DFT results

Crystal	Symmetry	Case	experiment	Method	Remark	Result
Fe7Ge4	P-6m2	-	-	LDA	-	density of states within about 0.4 eV of the Fermi level 1.049 states/eV per atom; spin polarisation near the Fermi level -35.73 %; largest spin moment on one atom 2.207 μB
tetragonal LiAlO2	No. 92	-1.6% biaxial strain parallel to (001)	-	PBEsol	without LO-TO splitting	highest zone-center phonon 841 cm⁻¹
orthorhombic Ba2GdHg10Zn	No. 71	-	-	PBE+U	-	largest spin moment on one atom 7.070 μB
tetragonal MgHg3SeTe3	No. 123	-	-	PBEsol	-	formation energy -0.26 eV per atom
rhombohedral ScGa3B4O12	No. 155	-	-	PBE	-	theoretical smallest direct gap 3.647 eV
Ru7Co	P4/mmm	-	-	PBE	-	density of states within about 0.2 eV of the Fermi level 1.123 states/eV per atom
Cs4Fe3HgF12	R-3m	-	-	r²SCAN	-	largest spin moment on one atom 4.060 μB
tetragonal CoNi3Si8	No. 139	-	-	r²SCAN	doubtful	density of states within about 0.4 eV of the Fermi level 0.141 states/eV per atom
TiVO4	Pc	-	-	PET-OMat-S (machine-learned potential)	-	lowest optical phonon at the zone centre (negative if imaginary) 43.18 cm⁻¹
TiTaNbC3	P-3m1	P-3m1 order with 33% unlike pairs	-	PBE	-	volume 10.9 Å³ per atom
trigonal MgZnSSe	No. 156	+2.4% biaxial strain parallel to (0001)	-	PBE	-	theoretical band gap 1.96 eV
ζ′-Ag2Ga	-	at a pressure of 1.5 GPa	-	PBEsol	doubtful	density of states at the Fermi level 0.341 states/eV per atom
tetragonal Cs2PbZnBr6	No. 123	-	-	PBEsol	-	hole mass (harmonic mean over directions) 0.194 m_e
Hf2ZrCrC4	C2/m	-	-	PBE	-	formation energy -0.60 eV per atom
GaAlP2	P3m1	-	-	PBE+D2	-	volume 20.0 Å³ per atom
hexagonal La2MoN2O2	No. 187	at a pressure of 3 GPa	-	SevenNet-0 (machine-learned potential)	doubtful: it relaxed to a cell whose proportions differ from the given one's by over 8%	volume 16.2 Å³ per atom
rhombohedral Sc4AlN5	No. 166	(0001) biaxial strain, ε_∥ = +3%, ε_⊥ = 0	-	MACE-MPA-0+D3(BJ) (machine-learned potential)	-	energy relative to the unstrained cell 31.75 meV/atom; mean in-plane stress, positive in tension 14.83 GPa
vacancy-ordered double perovskite Cs2TeCl6	No. 225	+1% biaxial strain parallel to (001)	unstrained Cs2TeCl6 (Fm-3m): optical gap 2.51 eV (powder, optical absorption edge)	HSE06@PBE	-	theoretical band gap 3.46 eV
hexagonal BaReH9	No. 194	using the SrReH9 cell parameters	unstrained BaReH9 (P63/mmc): highest zone-centre phonon 1991 cm⁻¹ (powder, Raman spectroscopy)	PBE	without LO-TO splitting	highest zone-center phonon 2143 cm⁻¹
tetragonal ZrTiN2	No. 123	-	-	revTPSS	-	density of states within about 0.2 eV of the Fermi level 0.421 states/eV per atom; mean Fermi velocity 7.173 10⁵ m/s
Pb2HfTiO6	P4mm	-	-	r2SCAN+rVV10	-	formation energy -2.71 eV per atom
cubic Ba4V7O16	No. 217	-	-	PBE+U	-	lattice constant a 10.29 Å
monoclinic Sn2GeSi3N8	No. 6	applied [010]–[100] shear of +1.5%	-	HSE06@PBE	-	theoretical band gap 3.17 eV
α-PbF2	-	+1.2% biaxial strain parallel to (001)	unstrained PbF2 (Fm-3m): highest zone-centre phonon 257 cm⁻¹ (300 K, Raman scattering)	PBEsol	without LO-TO splitting	highest zone-center phonon 347 cm⁻¹